TiCoGe [P6̄2m, No. 189] (at 2.5 gigapascals) was studied in MS2, where its density of states within about 0.2 eV of the Fermi level equals 0.507 states/eV per atom, its spin polarisation near the Fermi level equals 3.14 % and its largest spin moment on one atom equals 0.881 μB.
AsTe [C2/c, No. 15] (at 3 gigapascals) was studied in HSE06+D3(BJ), where its computed band gap equals 0.00 eV.
Within r²SCAN, Cd₅ZnSSe₅ [P3m1, No. 156] (under biaxial strain of -2% in the (0001) plane) is found to have a mean electron mass of 0.11 electron masses.
Within AK13, Ra₂Sr₂SiGe [P4̄m2, No. 115] (remark: doubtful) is found to have a mean electron mass of 2.03 electron masses.
Within rVV10, NbMo₂S₃Te₂Se [Cm, No. 8] is found to have a volume of 22.3 Å³ per atom.
Within LDA, LiAgGeN₂ [P4̄m2, No. 115] is found to have a bulk modulus of 120 GPa.
TlScF6 [R-3] was studied in HISS, where its volume equals 17.7 Å³ per atom.
Within PBEsol, Sc₂IrNi₂Pt [P1̄, No. 2] is found to have a volume of 14.9 Å³ per atom.
MnCo5Al6 [Cmmm] was studied in PET-OMat-S (machine-learned potential), where its energy of formation equals -0.53 eV per atom.
FePd₇ [Fm3̄m, No. 225] (under biaxial strain of +0.75% in the (110) plane) was studied in PBEsol, where its density of states within about 0.2 eV of the Fermi level equals 1.334 states/eV per atom, its spin polarisation near the Fermi level equals -32.75 %, its largest spin moment on one atom equals 3.306 μB, its magnetocrystalline anisotropy (positive for an easy axis) equals 0.001 meV/atom, its magnetocrystalline anisotropy per volume (positive for an easy axis) equals 0.012 MJ/m³ and its orbital moment of the most magnetic element equals 0.078 μB.
La₄RhLi₂In [R3̄m, No. 166] was studied in r²SCAN, where its density of states within about 0.2 eV of the Fermi level equals 0.842 states/eV per atom.
Sc₂GeTe [P3m1, No. 156] (ordering with P3m1 symmetry, 38% of pairs unlike) was studied in HSE06, where its computed band gap equals 0.00 eV.
Ti₄CoZn₃ [P4/mmm, No. 123] was studied in PBEsol, where its lowest optical phonon at the zone centre (negative if imaginary) equals 70.90 cm⁻¹.
NiAuAgIn₂ [P3m1, No. 156] (uniaxial strain ε = -3% along [112̄0]) was studied in PET-OMat-S (machine-learned potential), where its energy relative to the unstrained cell equals 1.302 meV/atom and its uniaxial stress, positive in tension equals -0.697 GPa.
MnO4 [P2/m] (spins alternating (010) planes) was studied in HSE06+D3(BJ), where its computed band gap equals 0.00 eV.
LaTaN2O [P3221] was studied in HLE17, where its hole mass (harmonic mean over directions) equals 1.277 m_e and its median energy of the optical transitions equals 4.201 eV.
Within MVS, Ba₅Sb₂OSe [P4/mmm, No. 123] is found to have a mean electron mass of 0.30 electron masses.
Within PBEsol, PuSb [P6₃/mmc, No. 194] (remark: doubtful) is found to have an energy of formation of -0.60 eV per atom. When PuSb (Fm-3m) is measured, the formation enthalpy is -150 kJ/mol (298 K).
Within PBEsol, Ni₅Si₃ [Cmmm, No. 65] is found to have a volume of 10.7 Å³ per atom.
Within rVV10, hcp Ar (at 1 gigapascals) is found to have a volume of 30.0 Å³ per atom.
WMoP₂As₂ [Cm, No. 8] was studied in BLYP, where its density of states within about 0.2 eV of the Fermi level equals 0.180 states/eV per atom.
Within PBEsol, Nb3Ni2 [P63/mmc] is found to have a bulk modulus of 180 GPa.
Within PBEsol, Ca3Cr2O7 [I4/mmm] (remark: not the ground state) is found to have a density of states within about 0.4 eV of the Fermi level of 0.420 states/eV per atom, a spin polarisation near the Fermi level of 82.76 %, a shear modulus (Hill average) of 83.54 GPa, a Young's modulus (Hill average) of 215.7 GPa, an elastic constant C11 of 269.3 GPa and an elastic constant C12 of 147.7 GPa.
B1 InN (under biaxial strain of -2.4% in the (001) plane) was studied in PBEsol, where its density equals 8.739 g/cm³, its mean distance to the nearest neighbour equals 2.269 Å, its shortest distance from In to its first shell of neighbours equals 2.269 Å, its longest distance from In to its first shell of neighbours equals 2.377 Å and its strain normal to the (001) plane equals 2.228 %. Experimentally, unstrained InN (wurtzite, P63mc) has a density of 6.78 g/cm³.
Within r²SCAN, SrCaSn₂O₆ [P4/mmm, No. 123] is found to have a reflectance at 589 nm of 10.64 %, a refractive index at 589 nm of 1.968, an extinction coefficient at 589 nm of 0.000, a refractive index at 193 nm of 2.562 and an extinction coefficient at 193 nm of 0.466.
Within PBEsol, FeBi2O6 [Pnnm] (at 20 GPa) is found to have a net moment of 0.06 μB per atom.
Within r²SCAN+rVV10, ZrPt4S7Se3 [P3m1] (-0.8% biaxial strain in the (0001) plane) is found to have an energy relative to the unstrained cell of 1.590 meV/atom and a mean in-plane stress, positive in tension of -1.587 GPa.
Within r²SCAN+D3(BJ), Ga2BPAs2 [Imm2] (+3% biaxial strain in the (001) plane, other dimensions held) is found to have a mean electron mass of 0.29 electron masses.
Within r²SCAN, Sr₃Sc₂O₅Te [P4/mmm, No. 123] is found to have a volume of 17.4 Å³ per atom.
Co2Pt7 [P-31m] was studied in AM05, where its density of states within about 0.2 eV of the Fermi level equals 1.191 states/eV per atom, its spin polarisation near the Fermi level equals -36.88 % and its largest spin moment on one atom equals 2.012 μB.
FeS [P6̄m2, No. 187] (at 12 gigapascals) was studied in PBEsol (remark: not the ground state), where its volume equals 11.7 Å³ per atom. In the lab, FeS (P-62c) at ambient pressure shows a volume of 15.08 Å³/atom (294 K, diffraction).
TiNb₂Mo₉ [Immm, No. 71] was studied in HSEsol, where its computed band gap equals 0.00 eV.